Q: What does AM05 give for RTP (rubidium titanyl phosphate)?
A: The bulk modulus is 81 GPa.

Q: What does HSEsol give for alpha-CsCl (Pm-3m)?
A: The bulk modulus is 19 GPa.
Experiment gives it a bulk modulus of 17.1 GPa (piston volume).

Task: estimate the revPBE+D3 result for Ti2SnC MAX phase (P63/mmc).
Answer: bulk modulus 156 GPa
In experiments on it, the bulk modulus is 152 GPa (MAX phase).

Q: What does PBE0 give for rhombohedral BiFeO3 (R3c)?
A: The bulk modulus is 97 GPa.
Experiment gives BiFeO3 (R3c) a bulk modulus of 100 GPa (powder, synchrotron XRD in a diamond anvil cell at room temperature).

Q: What does DFT (r2SCAN) give for rutile tin dioxide?
A: The bulk modulus is 207 GPa.
In the lab, it shows a bulk modulus of 203 GPa (rutile).

Task: estimate the DFT (PBE) result for europium phosphate (EuPO4) (P21/c, no. 14).
Answer: bulk modulus 93 GPa
In experiments on it, the bulk modulus is 127 GPa (polycrystal).

Task: estimate the DFT (PBEsol) result for boron suboxide (B6O) (R-3m, no. 166).
Answer: bulk modulus 233 GPa
As measured, it has a bulk modulus of 223 GPa (ceramic, 298 K, with <1% boron, extrapolated to zero porosity).

Task: estimate the r2SCAN+D3 result for chalcopyrite copper gallium diselenide.
Answer: bulk modulus 73 GPa
Experimentally, it has a bulk modulus of 71 GPa (chalcopyrite).